Computed values

crystal & space group & case & theory & remark & result & experiment \\
\hline
orthorhombic In$_{3}$AlN$_{2}$Sb$_{2}$ & #35 & pressure: 3 GPa & r²SCAN & - & longest center-to-vertex distance in the N coordination polyhedron 1.843 angstrom; (V − V$_{0}$)/V$_{0}$ -3.894 % & - \\
tetragonal WIrO$_{4}$ & #113 & - & PET-OMat-S (machine-learned potential) & without LO-TO splitting & maximum zone-center phonon frequency (no LO-TO splitting) 705 cm⁻¹ & - \\
Ta2SiGe & Pmmm & at 1.5 GPa & LDA & - & density of states N(E) averaged over approximately E$_{F}$ ± 0.2 eV 0.400 states/eV per atom; mean Fermi velocity ⟨v$_{F}$⟩ 8.338 10⁵ m/s & - \\
hexagonal NaSb & #194 & from an initial WZ structure & PBEsol+D3(BJ) & doubtful & mean Fermi velocity ⟨v$_{F}$⟩ 3.320 10⁵ m/s & - \\
EuGa3Al & I4mm & +0.8% uniaxial strain along [001] & PBE & - & mean strain normal to the load axis -0.254 % & - \\
FePtNi3 & I4mm & - & PBEsol & doubtful: it includes the strain energy of another functional's geometry & E$_{form}$ -0.01 eV/atom & - \\
anatase (TiO$_{2}$) & - & pressure: 4.5 GPa & PBE & - & mass density 3.874 g/cc; avg. NN distance r$_{NN}$ 1.935 angstrom; d$_{min}$(Ti–any atom) 1.935 angstrom & TiO2 (anatase, I41/amd) at ambient pressure: density = 3.84 g/cm³ \\
orthorhombic WMoSi$_{4}$ & #65 & -3% equibiaxial strain in (100) & LDA & - & density of states N(E) averaged over approximately E$_{F}$ ± 0.2 eV 0.074 states/eV per atom; strain energy 48.87 meV atom⁻¹; ⟨σ$_{∥}$⟩ (tension positive) -21.32 GPa & - \\
orthorhombic YScAl$_{2}$N$_{4}$ & #47 & - & MACE-MPA-0 (machine-learned potential) & without LO-TO splitting & maximum zone-center phonon frequency (no LO-TO splitting) 686 cm⁻¹ & - \\
WCoNiSi6 & P3m1 & at 2.5 GPa & LDA & - & density of states N(E) averaged over approximately E$_{F}$ ± 0.2 eV 0.275 states/eV per atom & - \\
rhombohedral NaLiBi$_{2}$O$_{6}$ & #146 & - & PBEsol & doubtful: the result may have an error that comes from the set-up or the analysis & average Bi-site bond length (first coordination sphere) 2.116 angstrom & - \\
tetragonal Hf$_{3}$Ge$_{2}$ & #127 & -3% equibiaxial strain in (110) & r2SCAN+SOC & - & density of states N(E) averaged over approximately E$_{F}$ ± 0.2 eV 0.604 states/eV per atom & - \\
orthorhombic C & #63 & - & B3LYP & - & computed direct band gap 5.256 eV & C (diamond, Fd-3m): smallest direct gap = 7.3 eV (298 K) \\
L12 Fe3Pt & Pm-3m & - & MEAM (force field) & - & volume 12.6 A^3/atom & volume = 12.97 Å³/atom (diffraction) \\
tetragonal Li$_{4}$AgBr$_{5}$ & #139 & pressure: 0.5 GPa & optB88-vdW & - & computed direct band gap 3.510 eV & - \\
trigonal TiNb$_{4}$VN$_{6}$ & #156 & - & MACE-MPA-0 (machine-learned potential) & - & elastic constant C$_{44}$ 153.5 GPa & - \\
rhombohedral TaMo$_{3}$N$_{4}$ & #166 & pressure: 1.5 GPa & optB88-vdW & - & density of states N(E) averaged over approximately E$_{F}$ ± 0.2 eV 0.638 states/eV per atom & - \\
cubic Hf$_{3}$TiO$_{8}$ & #215 & - & r²SCAN & without LO-TO splitting & maximum zone-center phonon frequency (no LO-TO splitting) 750 cm⁻¹ & - \\
rhombohedral InGaZnO$_{4}$ & #160 & +2% equibiaxial strain in (0001) & PBE+U & - & direction-averaged hole mass m$_{h}$ (harmonic mean) 1.927 mₑ & - \\
tetragonal LaBiAl$_{2}$O$_{6}$ & #123 & - & LDA & without LO-TO splitting & maximum zone-center phonon frequency (no LO-TO splitting) 718 cm⁻¹ & - \\
tetragonal CuGaTi$_{2}$O$_{6}$ & #123 & - & LDA & - & magnetic moment per atom 0.00 μB/atom & - \\
LiAgCl2 & P4/mmm & - & PBEsol+SOC & - & average electron effective mass 0.30 mₑ & - \\
MgCuO2 & P3m1 & - & PBE & - & density of states N(E) averaged over approximately E$_{F}$ ± 0.4 eV 0.559 states/eV per atom; spin polarization around the Fermi energy -31.41 %; maximum site-projected spin moment 0.485 Bohr magnetons & - \\
cubic CuLi$_{2}$Sb & #225 & - & PBEsol & without LO-TO splitting & maximum zone-center phonon frequency (no LO-TO splitting) 398 cm⁻¹ & - \\